Crystal	Space group	System	Theory	Remark	Highest optical phonon frequency at Γ [cm⁻¹]	expt.
YTi₂N₃	No. 139	under 4.5 GPa	r²SCAN	without LO-TO splitting	622	-
CsInO₂	No. 166	-	PET-OMAD-S (machine-learned potential)	without LO-TO splitting	442	-
Rb₂InLaI₆	No. 146	under 1 GPa	MACE-MPA-0+D3(BJ) (machine-learned potential)	doubtful: it relaxed to a cell whose proportions differ from the given one's by over 8%; without LO-TO splitting	137	-
Pb₄SnTe₅	No. 166	-	PBEsol	without LO-TO splitting	127	-
corundum-type Mn₂O₃	-	-	HSE06	doubtful: the run may have ended in a false, metastable or unconverged electronic or spin state; without LO-TO splitting	676	-
PbBi₂TiO₆	No. 146	-	r²SCAN	without LO-TO splitting	619	-
HfNb₂C₃	No. 164	-	PBEsol	without LO-TO splitting	634	-
CoZn₃	No. 139	lattice parameters set to CoPt₃ values	PBEsol	without LO-TO splitting	175	-
NbO	No. 221	ε_[111] = -0.5%, uniaxial	PET-OMat-S (machine-learned potential)	without LO-TO splitting	500	-
Ba₂CrSbSO₅	No. 107	-	r²SCAN	without LO-TO splitting	645	-
HgSc₂Se₂Te₂	No. 5	-	HSE06	without LO-TO splitting	280	-
BaY₂O₄	No. 63	lattice parameters set to BaLa₂O₄ values	HSE12s	without LO-TO splitting	497	-
ordered Cd₀.₄Zn₀.₆Te	No. 119	-	bond-order (force field)	without LO-TO splitting	237	-
PtFe₂	No. 225	-	HSE12s	without LO-TO splitting	197	-
Ba2V2Se2OF2	I4/mmm	+1.5% uniaxial strain along [100], other dimensions held	SevenNet-0 (machine-learned potential)	not the ground state; without LO-TO splitting	229	-
tetragonal zircon BiVO₄	No. 141	under uniaxial strain of +1.6% in the [100] direction, other dimensions fixed	PBEsol	without LO-TO splitting	852	unstrained BiVO4 (I41/amd): highest zone-centre phonon = 858 cm⁻¹ (Raman)